r2SCAN run on silver aluminium oxide [P6_3/mmc, no. 194] finished: lattice constant a = 2.879 Å, lattice constant c = 12.25 Å, density = 6.298 g/cm³, mean distance to the nearest neighbour = 1.965 Å, mean distance from Ag to its 2 nearest neighbours = 2.110 Å; vs observed: a = 2.896, c = 12.219 Å (diffraction)
PET-OMat-S (machine-learned potential) run on Ba2In6BiSb [Amm2, no. 38] (remark: doubtful: it relaxed to a cell whose proportions differ from the given one's by over 8%) finished: volume = 34.2 Å³ per atom
PET-OMAD-S (machine-learned potential) run on ordered Sr0.5Ca0.5CuGa [P-3m1, no. 164] finished: bulk modulus = 45 GPa
Stillinger-Weber (force field) run on Hg3Se2Te [Imm2, no. 44] (remark: without LO-TO splitting) finished: highest zone-center phonon = 211 cm⁻¹
rVV10 run on Ta5Sn [Cmmm, no. 65] finished: formation energy = 0.02 eV per atom
N12 run on ordered Ta0.25Nb0.75C [I4/mmm, no. 139] finished: formation energy = -0.65 eV per atom
PBEsol run on CaDyIr2Al [C2, no. 5] finished: lattice constant a = 6.967 Å, lattice constant b = 8.629 Å, lattice constant c = 4.001 Å, density = 10.35 g/cm³, mean distance to the nearest neighbour = 2.689 Å, mean distance from Dy to its 15 nearest neighbours = 3.256 Å
optB86b-vdW run on ordered Ba0.5Sr0.5Cd2ZnAg [Amm2, no. 38] finished: volume = 24.6 Å³ per atom
r2SCAN+D3(BJ) run on 2H-niobium(IV) sulfide [P6_3/mmc, no. 194], -1.2% isotropic strain within the (0001) plane finished: strain normal to the (0001) plane = 0.421 %
PBEsol run on ordered YTe0.5S0.5 [R3m, no. 160] finished: density of states within about 0.2 eV of the Fermi level = 0.176 states/eV per atom, mean Fermi velocity = 3.348 10⁵ m/s
rVV10 run on TiMnTe4 [P-3m1, no. 164], +1.5% shear, axes [11-20] and [0001] finished: lowest optical phonon at the zone centre (negative if imaginary) = 22.93 cm⁻¹
LDA (VWN) run on orthorhombic GeS [Pnma], +4.5% shear strain between [010] and [100] finished: theoretical smallest direct gap = 1.010 eV; vs observed: unstrained GeS (Pnma): smallest direct gap 1.6 eV (single crystal, room-temperature absorption)
PBEsol run on BeCdO2 [I-42d, no. 122], at 1.5 GPa finished: volume = 10.3 Å³ per atom
r2SCAN+rVV10 run on Ta2CoAl3 [R-3m], +1% uniaxial strain along [11-20] finished: volume = 14.5 Å³ per atom
vdW-DF2 run on Mg3Pd2Cu [P4/mmm, no. 123] finished: volume = 16.9 Å³ per atom
HSE03 run on AgCuCo2O4 [P-6m2] finished: theoretical smallest direct gap = 2.865 eV
PBEsol run on SrAg2Se2 [P-3m1] finished: elastic Debye temperature = 190.3 K
HSE06 run on Ag2MnGeS4 [I-4, no. 82] finished: formation energy = -0.56 eV per atom
rVV10 run on Mo3S3Se2Te [P3m1, no. 156] finished: volume = 20.6 Å³ per atom
HSE06 run on LaYSe4 [C2/m] (remark: doubtful: the cell and its end members may not have kept one structure) finished: energy of mixing from LaSe2 and YSe2 in the C2/m structure = 8.308 meV/atom
HSEsol run on Au2Ge2BiSb [Pm, no. 6], uniaxial strain ε = -1% along [001] (remark: doubtful: it relaxed to a cell whose proportions differ from the given one's by over 8%) finished: volume = 21.9 Å³ per atom
HSE06 run on MnRh2Ga [Fm-3m, no. 225], uniaxial strain ε = -0.75% along [001] finished: theoretical band gap = 0.00 eV
rVV10 run on PtTeSe4 [C2/m, no. 12] finished: lowest optical phonon at the zone centre (negative if imaginary) = 67.32 cm⁻¹
r2SCAN run on Ga9NAs8 [P31m], +1.6% biaxial strain in the (10-10) plane (remark: doubtful: differences from other cells or methods may come from unequal k-meshes, smearings or other settings) finished: lowest optical phonon at the zone centre (negative if imaginary) = 59.98 cm⁻¹